DFT-HSE06 run on Ba2CdTeO6 (space group Fm-3m) finished: average volume per atom = 14.6 Å³/atom
DFT-r2SCAN run on filled skutterudite As12BaIr4 finished: average volume per atom = 19.0 Å³/atom
r²SCAN+rVV10 run on CuRb2S4V (space group Fddd) finished: average volume per atom = 25.9 Å³/atom [observed: volume 26.55 Å³/atom (293 K, diffraction)]
DFT-r2SCAN run on LuMo6S8 (space group R-3) finished: average volume per atom = 18.0 Å³/atom
DFT-r2SCAN run on AgAuMn3 (space group I4mm) finished: average volume per atom = 16.0 Å³/atom
DFT-r2SCAN run on N3PTi (space group Cmcm) finished: average volume per atom = 9.2 Å³/atom
vdW-DF-cx run on KBi2Te4 (space group P4/mmm) finished: average volume per atom = 33.6 Å³/atom
r²SCAN+rVV10 run on Cl9Rb3Sb2 (space group P-3m1) finished: average volume per atom = 30.7 Å³/atom
r²SCAN+rVV10 run on alpha-GeSe (space group Pnma) finished: average volume per atom = 23.4 Å³/atom [observed: volume 22.91 Å³/atom (diffraction)]
DFT-r2SCAN run on S2Sr (space group C2/c) finished: average volume per atom = 25.7 Å³/atom
DFT-r2SCAN run on LaLuO3 (space group Pnma) finished: average volume per atom = 14.6 Å³/atom
DFT-r2SCAN run on Li2MgPb (space group Fm-3m) finished: average volume per atom = 19.3 Å³/atom [observed: volume 19.49 Å³/atom (diffraction)]
DFT-r2SCAN run on AlAs4CuSi2 (space group I-4) finished: average volume per atom = 21.1 Å³/atom
DFT-HSE06 run on O15Pb5Ta4 (space group P-3m1) finished: average volume per atom = 13.5 Å³/atom
DFT-HSE06 run on AsHgPTh (space group R3m) finished: average volume per atom = 33.1 Å³/atom
DFT-r2SCAN run on Ni3V (space group P63/mmc) finished: average volume per atom = 10.9 Å³/atom [observed: Ni3V (I4/mmm): volume 11.14 Å³/atom (diffraction)]
DFT-r2SCAN run on BiCdNi3S2 (space group R-3m) finished: average volume per atom = 16.7 Å³/atom
DFT-PBE run on Os2Si2Sr (space group I4/mmm) finished: average volume per atom = 18.4 Å³/atom
DFT-PBEsol run on AuSb8 (space group P-3m1) finished: average volume per atom = 27.9 Å³/atom
DFT-r2SCAN run on Br2ClGaO6 (space group C2) finished: average volume per atom = 18.6 Å³/atom
r²SCAN+rVV10 run on Pb2MoO4F2 (space group Aea2) finished: average volume per atom = 14.5 Å³/atom
r²SCAN+rVV10 run on InPb2Rh3 (space group P6/mmm) finished: average volume per atom = 20.3 Å³/atom
r²SCAN+rVV10 run on CsIn3Sc2Te8 (space group C2/m) finished: average volume per atom = 33.6 Å³/atom
DFT-r2SCAN run on BeSO4 (space group I-4) finished: average volume per atom = 11.6 Å³/atom [observed: volume 11.59 Å³/atom (diffraction)]